DFT results

- Ti3NbCo4 in No. 123: GGA-PBEsol volume 12.8 Å³/atom
- Mg3Y2Sc in No. 123: PET-OMAD-S (machine-learned potential) volume 25.2 Å³/atom
- Nb4IrRhAl6 in P-3m1: GGA-PBEsol volume 15.2 Å³/atom
- niobium diselenide (NbSe2) in No. 8: rVV10 volume 22.9 Å³/atom; vs measured: NbSe2 (P-6m2): volume 22.24 Å³/atom (diffraction)
- Ca3PdGa3Sn2 in No. 189: PET-MAD-S 1.6 (machine-learned potential) volume 22.8 Å³/atom
- KBiSeTe in No. 160: GGA-PBEsol volume 32.8 Å³/atom
- Mg2MnSe3 in Imm2: r2SCAN meta-GGA (remark: not the ground state) volume 26.0 Å³/atom
- Co2PdNi in No. 119: GGA-PBEsol volume 11.6 Å³/atom
- LaInPo2 in Amm2: r2SCAN meta-GGA volume 33.8 Å³/atom
- ZrTiGe in I4/mmm: GGA-PBEsol volume 17.5 Å³/atom
- Li4BaAs2 in No. 166: HSE06 hybrid DFT volume 20.5 Å³/atom
- Cs2Ga2As2O in No. 12: r2SCAN meta-GGA volume 26.8 Å³/atom
- MgCd2Te3 in No. 36: GGA-PBEsol volume 33.9 Å³/atom
- 1T'-tungsten ditelluride in No. 11: r2SCAN+D3(BJ) volume 26.1 Å³/atom
- SrCuZn3 in Cmcm: GGA-PBEsol volume 18.9 Å³/atom
- tripotassium hydrogen diselenate (K3HSe2O8) in No. 12: OFR2 volume 15.1 Å³/atom; vs measured: K3HSe2O8 (C2/c): volume 15.53 Å³/atom (diffraction)
- Ag2Cu3 in No. 129: PET-OMAD-S (machine-learned potential) volume 13.5 Å³/atom
- VMnFeAl in F-43m: PET-OMat-S (machine-learned potential) volume 11.9 Å³/atom
- Cu2CoRhAl7 in No. 5: PET-OMat-S (machine-learned potential) volume 14.1 Å³/atom
- Cd2SPo in No. 122: GGA-PBEsol volume 30.4 Å³/atom
- TaNi in No. 129: GGA-PBEsol volume 14.1 Å³/atom
- BaPdO3 in C2/m: GGA-PBEsol volume 14.6 Å³/atom
- Cs3RbKNaAs2 in No. 156: r2SCAN meta-GGA volume 41.5 Å³/atom
- Cd2Zn6SeS5Te2 in No. 8: PET-OMat-S (machine-learned potential) volume 24.3 Å³/atom
- CoAg7 in No. 69: GGA-PBEsol volume 16.0 Å³/atom
- Pb2Sn6Se7S in No. 8: rev-vdW-DF2 volume 27.1 Å³/atom
- FeAl6 in No. 63: GGA-PBEsol volume 14.8 Å³/atom
- Pb2HgSnTe2Se2 in No. 10: r2SCAN meta-GGA volume 30.2 Å³/atom
- Ca3Cu2Al7 in No. 12: MACE-MPA-0 (machine-learned potential) volume 19.3 Å³/atom
- CoNi4 in No. 87: r2SCAN meta-GGA volume 10.5 Å³/atom
- YAl5N6 in No. 10: PET-MAD-S 1.6 (machine-learned potential) volume 9.3 Å³/atom
- SrPt3Ga2 in No. 191: MS-PBEl volume 18.2 Å³/atom